Simulation summary

Sc2ZrAs2Se2 (Pmmm), +2% biaxial strain in the (001) plane, other dimensions held by DFT (PBE) -> calculated band gap 0.00 eV
LiSi2 (I4/mcm) by DFT (PBEsol) -> calculated band gap 0.00 eV
La2Au2SnAs (P-6m2), (0001)-plane biaxial strain: -3% by DFT (PBE) -> calculated band gap 0.00 eV
ScAlBN3 (P3m1) by vdW-DF-C09 -> calculated band gap 2.65 eV
Ga3Al2Sb5 (R3m) by BLYP -> calculated band gap 0.00 eV [expt.: Al0.4Ga0.6Sb (alloy, F-43m): band gap 1.16 eV (300 K, cast ingot, p-type 8.6e17 to 2.8e18 cm-3, optical)]
InGaPAs (Pmm2) by DFT (PBE) (remark: doubtful: the gap is so narrow that the bands may be crossed or inverted) -> calculated band gap 0.08 eV
Ga3InO6 (Cm) by DFT (PBE) -> calculated band gap 1.70 eV [expt.: In0.5Ga1.5O3 (alloy, monoclinic beta-Ga2O3 type (dominant), C2/m): band gap 4.55 eV (film)]
GaScAl2O6 (R3), (0001)-plane biaxial strain: -1.5% by DFT (LDA) -> calculated band gap 4.85 eV
ScYAl2O6 (P-3m1) by PBEsol0 -> calculated band gap 6.14 eV
thallium bismuth diselenide (R-3m), at 1.5 GPa by DFT (r2SCAN) -> calculated band gap 0.33 eV
MoWS2Se2 (P-6m2), (0001)-plane biaxial strain: -0.75% by GW (G0W0 from PBE) (remark: doubtful) -> calculated band gap 1.74 eV [expt.: MoWS2Se2 (alloy, P63/mmc): optical gap 1.74 eV (nanostructure, UV-Vis absorbance)]
Pb3HfNb2O9 (Cmmm), +2% (100) biaxial strain, out-of-plane dimension fixed by TPSS -> calculated band gap 0.00 eV
WMoS4 (P-6m2), +2.4% (0001) biaxial strain, out-of-plane dimension fixed by GW (G0W0 from LDA) -> calculated band gap 1.03 eV [expt.: unstrained WMoS4 (alloy, P63/mmc): band gap 1.4 eV (photoluminescence at ambient conditions)]
Y3BiO4Se2 (Amm2), +1% (010) biaxial strain, out-of-plane dimension fixed by DFT (LDA) (remark: doubtful: the k-points may have missed a band edge, or a crossing of bands) -> calculated band gap 1.57 eV
FeNi2O4 (Fd-3m), +1.5% biaxial strain in the (001) plane by DFT (PBE) (remark: doubtful) -> calculated band gap 0.00 eV
tetragonal perovskite strontium hafnium oxide by DFT (PBEsol) -> calculated band gap 4.19 eV [expt.: SrHfO3 (cubic perovskite, Pm-3m): band gap 6.1 eV]
In2GeSiO7 (Cm) by SCAN -> calculated band gap 3.07 eV
ScPb2PS6 (Fm-3m) by DFT (PBE) -> calculated band gap 0.00 eV
rutile HfO2 (P42/mnm), +3% uniaxial strain along [110], other dimensions held by DFT (LDA) -> calculated band gap 3.68 eV [expt.: unstrained HfO2 (amorphous): band gap 5.7 eV (electron energy loss spectroscopy)]
sodium indate (R-3m), at 4.5 GPa by DFT (PBE) -> calculated band gap 2.09 eV [expt.: NaInO2 (R-3m) at ambient pressure: band gap 3.85 eV (powder, diffuse reflectance)]
SnSi3O8 (C2/m), (010)-plane biaxial strain: +1% by HSE06@PBE -> calculated band gap 5.25 eV
BaTeF6 (Fdd2), +1% uniaxial strain along [010] by GLLB-SC -> calculated band gap 8.29 eV
LiCdGa2 (P2/m) by DFT (PBEsol) -> calculated band gap 0.00 eV
PdNiAs (P-62m), [11-20] axis strained by +3.6%, remaining dimensions unchanged by DFT (PBE) -> calculated band gap 0.00 eV